Computed values

| Compound | Symmetry | System | Functional | Remark | Result | observed |
|---|---|---|---|---|---|---|
| A15 Nb3Sb | - | ε_biax = -3.6% in the (001) plane | DFT (r2SCAN) | without LO-TO splitting | highest phonon wavenumber at q = 0 (without LO–TO splitting) 275 cm^-1 | unstrained Nb3Sb (Pm-3n): highest zone-centre phonon = 264.6 cm⁻¹ (single crystal, 33 K, Raman scattering) |
| Cs4AsF | R-3m | - | SevenNet-0 (machine-learned potential) | doubtful: it relaxed to a cell whose proportions differ from the given one's by over 8% | arithmetic mean of the Voigt and Reuss shear moduli 12.38 GPa; Young's modulus (Voigt–Reuss–Hill average) 31.79 GPa; elastic stiffness constant C11 29.40 GPa; elastic stiffness constant C12 14.44 GPa; elastic stiffness constant C13 22.70 GPa; elastic stiffness constant C33 66.40 GPa | - |
| CdHgZn2Se4 | P3m1 | P3m1-ordered, unlike-pair fraction 30% | PET-OMAD-S (machine-learned potential) | - | ΔH_f -0.5 eV/atom | - |
| ScBN2 | P-6m2 | - | DFT (LDA) | doubtful: it relaxed to a cell whose proportions differ from the given one's by over 8% | atomic volume 13 Å³/atom | - |
| AuInAl | F-43m | - | DFT (PBE) | - | elastic stiffness constant C44 27.14 GPa; ν_H 0.363; longitudinal wave velocity of the polycrystalline aggregate 3.521 km s⁻¹; transverse sound velocity v_t of the polycrystalline aggregate 1.634 km s⁻¹; Debye temperature from elastic constants 196.9 K | - |
| MnFePdNi5 | Amm2 | ε_biax = +3% in the (001) plane | DFT (PBE) | - | net magnetization 1.2 μ_B/atom | - |
| RuIr | P-3m1 | - | DFT (PBEsol) | - | product of resistivity and electron mean free path in the ab plane 4.902 10⁻¹⁶ Ω m²; ρ_0 × λ (∥ c) 5.805 10⁻¹⁶ Ω m² | - |
| L12 PtNi3 | Pm-3m | - | DFT (LDA) | - | density of states within about 0.2 eV of the Fermi energy 1.702 states/eV per atom; spin polarisation near the Fermi level -50.39 %; maximum local spin moment 0.584 μ_B | - |
| SiO2 | C2 | - | DFT (PBEsol) | doubtful | directional harmonic mean hole mass ⟨1/m_h*⟩⁻¹ 4.647 m_e | - |
| rutile NbO2 | - | - | SevenNet-0 (machine-learned potential) | - | atomic volume 12 Å³/atom | NbO2 (I41/a): volume = 11.72 Å³/atom (diffraction) |
| α-Sn | Fd-3m | - | DFT (PBE) | without LO-TO splitting | highest phonon wavenumber at q = 0 (without LO–TO splitting) 174 cm^-1 | Sn (alpha (diamond cubic), Fd-3m): highest zone-centre phonon = 196.7 cm⁻¹ (film, 300 K, Raman mapping) |
| NbMoAs4 | Cm | +1.2% uniaxial strain along [010] | DFT (PBEsol) | - | density of states within about 0.2 eV of the Fermi energy 0.485 states/eV per atom; strain energy per atom 1.357 meV per atom; uniaxial stress σ (positive in tension) 1.873 GPa | - |